formula  space group  case  functional  remark  result  expt.
Y4O4TeSe  Cmmm  -  DFT (LDA)  doubtful  electron effective mass m* 2.87 m_e  -
HfSi4C5  I-4  (100) slab, 10.6 Å film  DFT-r2SCAN  -  surface energy γ 3.78 J/m^2  -
W4SSe7  P3m1  Br substituting for Se (site 2 of 7), 1 in 21  DFT-HSE06  doubtful  net magnetic moment of the simulation cell (spin only) 0.500 μB; largest local magnetic moment (spin contribution) 0.087 μB  -
Tl4V2O7 (thallium pyrovanadate)  P-3m1  -  HSE03  -  computed lowest direct band-gap energy E_dir 3.280 eV  -
MnSiN2  Pna21  Sb substituting for Si, 1 in 8  r2SCAN+rVV10  doubtful: it includes the strain energy of another functional's geometry  substitution energy E_sub 6.30 eV  -
MoPtNi  Imm2  (100) surface, 6.7 Å film  DFT-PBEsol  -  average nearest-neighbour interatomic distance 2.529 Å; separation of the film's two opposite outermost atomic planes 5.249 Å; minimum interatomic distance 2.481 Å  -
BiInSe3  C2/m  sheet, 1 layer  optB88-vdW  -  ionization energy 5.94 eV  -
FePSe3  R-3  -  DFT (LDA)  doubtful  electronic density of states near the Fermi level (within about 0.2 eV) 0.585 states/eV per atom  -
FePd  R-3m  (10-10) surface, 4.7 Å film  MEAM (force field)  -  surface energy γ 1.95 J/m^2  -
HfNbCN  R3m  neutral N vacancy defect (VN), 28-atom cell  DFT-r2SCAN  -  average outward relaxation of the first-neighbor shell around the defect 0.057 Å; largest displacement of a host atom 0.076 Å  -
HfO2  P42/nmc  (100) surface, 3.6 Å film  HSE06@PBE  -  computed lowest direct band-gap energy E_dir 5.755 eV  bulk HfO2 (monoclinic, P21/c): smallest direct gap 5.61 eV (powder, 300 K, diffuse reflectance)
Pb3I5Cl  -  sheet  DFT-PBEsol  doubtful  ionization energy 6.38 eV  -
ordered Sb2Se1.5Te1.5  C2/m  (010) slab, 8.3 Å film  DFT (LDA)  -  ionization energy 5.11 eV  -
Mo2WSn6  C222  -  DFT-r2SCAN  doubtful: the gap is so narrow that the bands may be inverted  electron effective mass m* 0.47 m_e  -
Sc5InN6  C2/m  (100) slab, 14.3 Å film  TPSS  -  computed lowest direct band-gap energy E_dir 0.277 eV  -
NiGa2S4 (nickel thiogallate)  P-3m1  sheet, 1 layer  r2SCAN+D3(BJ)  not the ground state  energy of cleavage 0.29 J/m^2  -